DFT results

formula & symmetry & case & observed & theory & remark & result \\
\hline
C$_{2}$NbTa & - & (110) slab, ≈11-Å-thick layer, film plane {100} in the underlying cubic frame, outermost Nb exchanged for W & - & revPBE & doubtful & D(E) averaged from about 0.2 eV below to about 0.2 eV above E$_{F}$ 0.356 states/eV per atom \\
AuCuCd2Pb2 & F222 & (110) surface, 9.5 Å film & - & revPBE+D3(BJ) & doubtful & D(E) averaged from about 0.2 eV below to about 0.2 eV above E$_{F}$ 0.487 states/eV per atom \\
NbN & I41md & - & NbN (Fm-3m): volume = 10.52 Å³/atom (diffraction) & PBE & - & average volume per atom 10.9 Å^3/atom \\
HfPtSi$_{2}$ & Pmn2$_{1}$ & - & - & PET-OMAD-S (machine-learned potential) & without LO-TO splitting & highest Γ-point phonon frequency 369 1/cm \\
AlAs$_{2}$B$_{3}$P$_{2}$ & R3m & - & - & HSE06 & - & calculated E$_{g}$^dir 2.301 eV \\
CaCH$_{2}$O$_{3}$Cl & C2/m & - & - & r2SCAN & - & calculated largest gap near E$_{F}$ 3.966 eV; calculated ε(lowest unoccupied) − ε(highest occupied) 3.966 eV \\
brookite O$_{2}$Ti (010) surface & - & 13.8 Å thick film & O2Ti (brookite, Pbca): mean surface energy = 1 J/m² (calorimetry) & MACE-MPA-0 (machine-learned potential) & - & γ$_{surf}$ 0.76 J m-2 \\
vacancy-ordered double perovskite Cl$_{6}$Cs$_{2}$Pb & - & - & volume = 31.39 Å³/atom (diffraction) & PET-MAD-S 1.6 (machine-learned potential) & - & average volume per atom 32.5 Å^3/atom \\
GeN$_{8}$Si$_{5}$ & I$\bar{4}$ & neutral V$_{N}$ (next to 3 Si), cell size N$_{atoms}$ = 28 & - & LDA & doubtful & net spin magnetisation per cell 0.436 μB; largest single-site spin moment (m$_{max}$) 0.033 μB \\
ZrTaSnSe6 & P3m1 & neutral Sn-on-Zr antisite, 36-atom cell, from the pure elements & - & r²SCAN+D3(BJ) & - & E$_{form}$ 3.99 eV \\
MoO$_{12}$W$_{3}$ & P4mm & N$_{O}$ (site 5 of 6), N doping level: 8.33% & - & PBEsol & doubtful & largest single-site spin moment (m$_{max}$) 0.150 μB \\
In$_{8}$S$_{6}$SeTe & Cm & neutral Se$_{S}$ (site 4 of 4), relative to the pure elements, supercell of 32 atoms & - & r2SCAN & - & E$_{form}$ 0.17 eV \\
Al3AsSb2 & P3m1 & Sn substituting for Sb (site 3 of 4), 1 in 12 & - & PBEsol & - & energy of substitution 0.93 eV \\
FePb$_{4}$Pd & I422 & - & - & r2SCAN & - & D(E) averaged from about 0.4 eV below to about 0.4 eV above E$_{F}$ 0.629 states/eV per atom; electron spin polarization in an energy window around E$_{F}$ -36.07 %; largest single-site spin moment (m$_{max}$) 3.069 μB \\
Ge$_{2}$NiPt & Pmc2$_{1}$ & - & - & PBE & doubtful: it includes the strain energy of another functional's geometry & ΔH$_{f}$ -0.37 eV atom⁻¹ \\
FeLa$_{2}$O$_{6}$Sc & P$\bar{6}$m2 & - & - & r²SCAN+rVV10 & not the ground state & calculated E$_{gap}$ 0.34 eV \\